First-principles data

Calculations on YRbTe4 (space group P4/nbm, No. 125) (element: Rb) with a learned potential, harmonic, on a structure that the potential relaxed and DFT didn't yield a lowest zone-center optical phonon frequency (MLIP, imaginary shown as negative) of 48 cm-1, a highest Γ-point phonon frequency without LO-TO splitting (machine-learning potential) of 185 cm-1, a lowest phonon frequency at cell-doubling wavevectors from a machine-learning potential (negative if imaginary) of 21 cm-1, a frequency of the most unstable phonon mode with a machine-learned interatomic potential (negative, or 0 if all modes are stable) of 0 cm-1, a highest phonon frequency from a machine-learned interatomic potential of 187 cm-1 and a ⟨ω_ph⟩ (ML potential) of 102 cm-1. Calculations on SnLu2Te4 (space group C2/c, No. 15) with PET-MAD, harmonic, on a structure that the potential relaxed and DFT didn't yield a lowest zone-center optical phonon frequency (MLIP, imaginary shown as negative) of 43 cm-1, a highest Γ-point phonon frequency without LO-TO splitting (machine-learning potential) of 143 cm-1, a lowest phonon frequency at cell-doubling wavevectors from a machine-learning potential (negative if imaginary) of 25 cm-1, a frequency of the most unstable phonon mode with a machine-learned interatomic potential (negative, or 0 if all modes are stable) of 0 cm-1, a highest phonon frequency from a machine-learned interatomic potential of 156 cm-1 and a ⟨ω_ph⟩ (ML potential) of 91 cm-1. Calculations on Co2CrBr6 (space group Pnnm) with a learned potential, harmonic, on a structure that the potential relaxed and DFT didn't yield a lowest zone-center optical phonon frequency (MLIP, imaginary shown as negative) of 40 cm-1, a highest Γ-point phonon frequency without LO-TO splitting (machine-learning potential) of 271 cm-1, a lowest phonon frequency at cell-doubling wavevectors from a machine-learning potential (negative if imaginary) of 28 cm-1, a frequency of the most unstable phonon mode with a machine-learned interatomic potential (negative, or 0 if all modes are stable) of 0 cm-1, a highest phonon frequency from a machine-learned interatomic potential of 271 cm-1 and a ⟨ω_ph⟩ (ML potential) of 127 cm-1. With PET-MAD, harmonic (on a structure that the potential relaxed and DFT didn't), we obtain for KInSn2Se6 (space group P1) (element: K) a lowest zone-center optical phonon frequency (MLIP, imaginary shown as negative) of 39 cm-1, a highest Γ-point phonon frequency without LO-TO splitting (machine-learning potential) of 242 cm-1, a lowest phonon frequency at cell-doubling wavevectors from a machine-learning potential (negative if imaginary) of 17 cm-1, a frequency of the most unstable phonon mode with a machine-learned interatomic potential (negative, or 0 if all modes are stable) of 0 cm-1, a highest phonon frequency from a machine-learned interatomic potential of 254 cm-1 and a ⟨ω_ph⟩ (ML potential) of 122 cm-1. Calculations on CrAl3O6 (space group R3, No. 146) with PET-OMat, harmonic (on a structure that the potential relaxed and DFT didn't) yield a lowest zone-center optical phonon frequency (MLIP, imaginary shown as negative) of 274 cm-1, a highest Γ-point phonon frequency without LO-TO splitting (machine-learning potential) of 703 cm-1, a lowest phonon frequency at cell-doubling wavevectors from a machine-learning potential (negative if imaginary) of 186 cm-1, a frequency of the most unstable phonon mode with a machine-learned interatomic potential (negative, or 0 if all modes are stable) of 0 cm-1, a highest phonon frequency from a machine-learned interatomic potential of 782 cm-1 and a ⟨ω_ph⟩ (ML potential) of 456 cm-1. With a learned potential, harmonic, on a structure that the potential relaxed and DFT didn't, we obtain for AlRbSiS4 (space group I-4, No. 82) (element: Rb) a lowest zone-center optical phonon frequency (MLIP, imaginary shown as negative) of -33 cm-1, a highest Γ-point phonon frequency without LO-TO splitting (machine-learning potential) of 589 cm-1, a lowest phonon frequency at cell-doubling wavevectors from a machine-learning potential (negative if imaginary) of -29 cm-1, a frequency of the most unstable phonon mode with a machine-learned interatomic potential (negative, or 0 if all modes are stable) of -33 cm-1 and a highest phonon frequency from a machine-learned interatomic potential of 601 cm-1. Calculations on calcium titanium trioxide (space group R-3c, No. 167) with PET-MAD, harmonic (on a structure that the potential relaxed and DFT didn't) yield a lowest zone-center optical phonon frequency (MLIP, imaginary shown as negative) of -117 cm-1, a highest Γ-point phonon frequency without LO-TO splitting (machine-learning potential) of 828 cm-1, a lowest phonon frequency at cell-doubling wavevectors from a machine-learning potential (negative if imaginary) of 83 cm-1, a frequency of the most unstable phonon mode with a machine-learned interatomic potential (negative, or 0 if all modes are stable) of -117 cm-1 and a highest phonon frequency from a machine-learned interatomic potential of 858 cm-1. Calculations on Ag2Lu2CaS5 (space group C2/m, No. 12) with a learned potential, harmonic, on a structure that the potential relaxed and DFT didn't yield a lowest zone-center optical phonon frequency (MLIP, imaginary shown as negative) of 33 cm-1, a highest Γ-point phonon frequency without LO-TO splitting (machine-learning potential) of 343 cm-1, a lowest phonon frequency at cell-doubling wavevectors from a machine-learning potential (negative if imaginary) of 24 cm-1, a frequency of the most unstable phonon mode with a machine-learned interatomic potential (negative, or 0 if all modes are stable) of 0 cm-1, a highest phonon frequency from a machine-learned interatomic potential of 365 cm-1 and a ⟨ω_ph⟩ (ML potential) of 166 cm-1. Calculations on Mg3B5H21 (space group Cc) with a learned potential, harmonic, on a structure that the potential relaxed and DFT didn't yield a lowest zone-center optical phonon frequency (MLIP, imaginary shown as negative) of 57 cm-1, a highest Γ-point phonon frequency without LO-TO splitting (machine-learning potential) of 2531 cm-1, a lowest phonon frequency at cell-doubling wavevectors from a machine-learning potential (negative if imaginary) of 34 cm-1, a highest phonon frequency from a machine-learned interatomic potential of 2533 cm-1, a ⟨ω_ph⟩ (ML potential) of 1092 cm-1 and a MLIP ratio of the top to the bottom of the first phonon gap (1 if gapless) of 1.03. With PET-MAD, harmonic (on a structure that the potential relaxed and DFT didn't), we obtain for Ga4Ti3 (space group I4/mmm, No. 139) a lowest zone-center optical phonon frequency (MLIP, imaginary shown as negative) of 65 cm-1, a highest Γ-point phonon frequency without LO-TO splitting (machine-learning potential) of 336 cm-1, a lowest phonon frequency at cell-doubling wavevectors from a machine-learning potential (negative if imaginary) of 57 cm-1, a frequency of the most unstable phonon mode with a machine-learned interatomic potential (negative, or 0 if all modes are stable) of 0 cm-1, a highest phonon frequency from a machine-learned interatomic potential of 336 cm-1 and a ⟨ω_ph⟩ (ML potential) of 180 cm-1. With PET-OMat, harmonic (on a structure that the potential relaxed and DFT didn't), we obtain for La3Ca3Sb4 (space group P4/nmm, No. 129) a lowest zone-center optical phonon frequency (MLIP, imaginary shown as negative) of 17 cm-1, a highest Γ-point phonon frequency without LO-TO splitting (machine-learning potential) of 225 cm-1, a lowest phonon frequency at cell-doubling wavevectors from a machine-learning potential (negative if imaginary) of 9 cm-1, a frequency of the most unstable phonon mode with a machine-learned interatomic potential (negative, or 0 if all modes are stable) of 0 cm-1, a highest phonon frequency from a machine-learned interatomic potential of 240 cm-1 and a ⟨ω_ph⟩ (ML potential) of 109 cm-1. With a learned potential, harmonic, on a structure that the potential relaxed and DFT didn't, we obtain for CaAlF5 (space group Pnma) a lowest zone-center optical phonon frequency (MLIP, imaginary shown as negative) of 45 cm-1, a highest Γ-point phonon frequency without LO-TO splitting (machine-learning potential) of 722 cm-1, a lowest phonon frequency at cell-doubling wavevectors from a machine-learning potential (negative if imaginary) of 41 cm-1, a frequency of the most unstable phonon mode with a machine-learned interatomic potential (negative, or 0 if all modes are stable) of 0 cm-1, a highest phonon frequency from a machine-learned interatomic potential of 813 cm-1 and a ⟨ω_ph⟩ (ML potential) of 331 cm-1. Calculations on Cs2AgTaSe4 (space group Imm2) with PET-MAD, harmonic, on a structure that the potential relaxed and DFT didn't yield a lowest zone-center optical phonon frequency (MLIP, imaginary shown as negative) of 20 cm-1, a highest Γ-point phonon frequency without LO-TO splitting (machine-learning potential) of 277 cm-1, a lowest phonon frequency at cell-doubling wavevectors from a machine-learning potential (negative if imaginary) of 14 cm-1, a frequency of the most unstable phonon mode with a machine-learned interatomic potential (negative, or 0 if all modes are stable) of 0 cm-1, a highest phonon frequency from a machine-learned interatomic potential of 286 cm-1 and a ⟨ω_ph⟩ (ML potential) of 109 cm-1. Calculations on U2Ca2Na13P3 (space group P-3m1, No. 164) with PET-OMat, harmonic, on a structure that the potential relaxed and DFT didn't yield a lowest zone-center optical phonon frequency (MLIP, imaginary shown as negative) of 8 cm-1, a highest Γ-point phonon frequency without LO-TO splitting (machine-learning potential) of 301 cm-1, a lowest phonon frequency at cell-doubling wavevectors from a machine-learning potential (negative if imaginary) of 3 cm-1, a frequency of the most unstable phonon mode with a machine-learned interatomic potential (negative, or 0 if all modes are stable) of 0 cm-1, a highest phonon frequency from a machine-learned interatomic potential of 301 cm-1 and a ⟨ω_ph⟩ (ML potential) of 116 cm-1. Calculations on Be4KAsSe3 (space group Amm2, No. 38) with PET-OMat, harmonic (on a structure that the potential relaxed and DFT didn't) yield a lowest zone-center optical phonon frequency (MLIP, imaginary shown as negative) of 62 cm-1, a highest Γ-point phonon frequency without LO-TO splitting (machine-learning potential) of 599 cm-1, a lowest phonon frequency at cell-doubling wavevectors from a machine-learning potential (negative if imaginary) of 19 cm-1, a frequency of the most unstable phonon mode with a machine-learned interatomic potential (negative, or 0 if all modes are stable) of 0 cm-1, a highest phonon frequency from a machine-learned interatomic potential of 602 cm-1 and a ⟨ω_ph⟩ (ML potential) of 266 cm-1. Experimentally, BaCa(CO3)2 (P21/m) has a highest zone-centre phonon of 1511 cm⁻¹ (295 K, Raman scattering). With PET-MAD, harmonic (on a structure that the potential relaxed and DFT didn't), we obtain for barium calcium carbonate (space group P63/m, No. 176) a lowest zone-center optical phonon frequency (MLIP, imaginary shown as negative) of -50 cm-1, a highest Γ-point phonon frequency without LO-TO splitting (machine-learning potential) of 1419 cm-1, a lowest phonon frequency at cell-doubling wavevectors from a machine-learning potential (negative if imaginary) of -54 cm-1, a frequency of the most unstable phonon mode with a machine-learned interatomic potential (negative, or 0 if all modes are stable) of -54 cm-1 and a highest phonon frequency from a machine-learned interatomic potential of 1509 cm-1. With PET-OMat, harmonic (on a structure that the potential relaxed and DFT didn't), we obtain for NiNa2F4 (space group Cmmm, No. 65) a lowest zone-center optical phonon frequency (MLIP, imaginary shown as negative) of 97 cm-1, a highest Γ-point phonon frequency without LO-TO splitting (machine-learning potential) of 388 cm-1, a lowest phonon frequency at cell-doubling wavevectors from a machine-learning potential (negative if imaginary) of 16 cm-1, a frequency of the most unstable phonon mode with a machine-learned interatomic potential (negative, or 0 if all modes are stable) of 0 cm-1, a highest phonon frequency from a machine-learned interatomic potential of 445 cm-1 and a ⟨ω_ph⟩ (ML potential) of 243 cm-1. Measurements on As2O3 (P21/c) find a highest zone-centre phonon of 814 cm⁻¹ (Raman). Calculations on diarsenic trioxide (space group P21, No. 4) with PET-MAD, harmonic (on a structure that the potential relaxed and DFT didn't) yield a lowest zone-center optical phonon frequency (MLIP, imaginary shown as negative) of 14 cm-1, a highest Γ-point phonon frequency without LO-TO splitting (machine-learning potential) of 797 cm-1, a lowest phonon frequency at cell-doubling wavevectors from a machine-learning potential (negative if imaginary) of 5 cm-1 and a highest phonon frequency from a machine-learned interatomic potential of 821 cm-1. Calculations on CdCa2S3 (space group P-3m1, No. 164) with PET-MAD, harmonic (on a structure that the potential relaxed and DFT didn't) yield a lowest zone-center optical phonon frequency (MLIP, imaginary shown as negative) of 86 cm-1, a highest Γ-point phonon frequency without LO-TO splitting (machine-learning potential) of 330 cm-1, a lowest phonon frequency at cell-doubling wavevectors from a machine-learning potential (negative if imaginary) of 50 cm-1, a frequency of the most unstable phonon mode with a machine-learned interatomic potential (negative, or 0 if all modes are stable) of 0 cm-1, a highest phonon frequency from a machine-learned interatomic potential of 367 cm-1 and a ⟨ω_ph⟩ (ML potential) of 183 cm-1. With PET-MAD, harmonic (on a structure that the potential relaxed and DFT didn't), we obtain for CaAl2O(BO3)2 (space group R32) a lowest zone-center optical phonon frequency (MLIP, imaginary shown as negative) of 38 cm-1, a highest Γ-point phonon frequency without LO-TO splitting (machine-learning potential) of 1258 cm-1, a lowest phonon frequency at cell-doubling wavevectors from a machine-learning potential (negative if imaginary) of 22 cm-1, a frequency of the most unstable phonon mode with a machine-learned interatomic potential (negative, or 0 if all modes are stable) of 0 cm-1, a highest phonon frequency from a machine-learned interatomic potential of 1345 cm-1 and a ⟨ω_ph⟩ (ML potential) of 539 cm-1. With PET-OMat, harmonic (on a structure that the potential relaxed and DFT didn't), we obtain for CdCeF6 (space group P21/m, No. 11) a lowest zone-center optical phonon frequency (MLIP, imaginary shown as negative) of 66 cm-1, a highest Γ-point phonon frequency without LO-TO splitting (machine-learning potential) of 497 cm-1, a lowest phonon frequency at cell-doubling wavevectors from a machine-learning potential (negative if imaginary) of 42 cm-1, a frequency of the most unstable phonon mode with a machine-learned interatomic potential (negative, or 0 if all modes are stable) of 0 cm-1, a highest phonon frequency from a machine-learned interatomic potential of 512 cm-1 and a ⟨ω_ph⟩ (ML potential) of 215 cm-1. Calculations on ReW3 (space group Pm-3n, No. 223) with PET-OMat, harmonic (on a structure that the potential relaxed and DFT didn't) yield a lowest zone-center optical phonon frequency (MLIP, imaginary shown as negative) of 100 cm-1, a highest Γ-point phonon frequency without LO-TO splitting (machine-learning potential) of 243 cm-1, a lowest phonon frequency at cell-doubling wavevectors from a machine-learning potential (negative if imaginary) of 71 cm-1, a frequency of the most unstable phonon mode with a machine-learned interatomic potential (negative, or 0 if all modes are stable) of 0 cm-1, a highest phonon frequency from a machine-learned interatomic potential of 247 cm-1 and a ⟨ω_ph⟩ (ML potential) of 139 cm-1. Calculations on PtCu2Cl6 (space group C2/m, No. 12) with a learned potential, harmonic, on a structure that the potential relaxed and DFT didn't yield a lowest zone-center optical phonon frequency (MLIP, imaginary shown as negative) of 77 cm-1, a highest Γ-point phonon frequency without LO-TO splitting (machine-learning potential) of 340 cm-1, a lowest phonon frequency at cell-doubling wavevectors from a machine-learning potential (negative if imaginary) of 21 cm-1, a frequency of the most unstable phonon mode with a machine-learned interatomic potential (negative, or 0 if all modes are stable) of 0 cm-1, a highest phonon frequency from a machine-learned interatomic potential of 350 cm-1 and a ⟨ω_ph⟩ (ML potential) of 188 cm-1. With a learned potential, harmonic, on a structure that the potential relaxed and DFT didn't, we obtain for CsHg2I5 (space group R3) (element: Cs) a lowest zone-center optical phonon frequency (MLIP, imaginary shown as negative) of 16 cm-1, a highest Γ-point phonon frequency without LO-TO splitting (machine-learning potential) of 166 cm-1, a lowest phonon frequency at cell-doubling wavevectors from a machine-learning potential (negative if imaginary) of 10 cm-1, a frequency of the most unstable phonon mode with a machine-learned interatomic potential (negative, or 0 if all modes are stable) of 0 cm-1, a highest phonon frequency from a machine-learned interatomic potential of 173 cm-1 and a ⟨ω_ph⟩ (ML potential) of 64 cm-1.